When AgBi3S5 (C2/m) is measured, the volume is 24.56 Å³/atom (293 K, diffraction). Calculations on pavonite (AgBi3S5) with r2SCAN+rVV10 yield a volume of 24 Å³/atom. Calculations on K4Ga4Sn12Ge7 (space group P-43n) with r²SCAN yield a volume of 29 Å³/atom. With r²SCAN, we obtain for Sr2CaHgB4O10 (space group P-1) a volume of 13 Å³/atom. Measurements on CuCrP2S6 (Pc) find a volume of 19.53 Å³/atom (diffraction). With r2SCAN+rVV10, we obtain for CuCrP2S6 (space group P21/c) a volume of 20 Å³/atom. With r2SCAN+rVV10, we obtain for NaLi2In3Se3S3 (space group P31m) a volume of 21 Å³/atom. Calculations on Hg2SbI (space group I-42d) with r2SCAN+rVV10 yield a volume of 38 Å³/atom. With PBEsol, we obtain for TiVC2 (space group Pmmn) a volume of 9 Å³/atom. Calculations on Cu4ZnS5 (space group P3m1) with r²SCAN yield a volume of 17 Å³/atom. When MgS (Fm-3m) is measured, the volume is 17.61 Å³/atom (diffraction). With r2SCAN+rVV10, we obtain for B4 magnesium sulfide a volume of 23 Å³/atom. Calculations on HgZn2Sb3 (space group Pbca) with r²SCAN yield a volume of 26 Å³/atom. Calculations on WB2S4 (space group R3m) with r2SCAN+rVV10 yield a volume of 16 Å³/atom. Measurements on MoSb2O6 (P-1) find a volume of 14.04 Å³/atom (diffraction). With r2SCAN+U, we obtain for MoSb2O6 (space group Fmm2) a volume of 14 Å³/atom.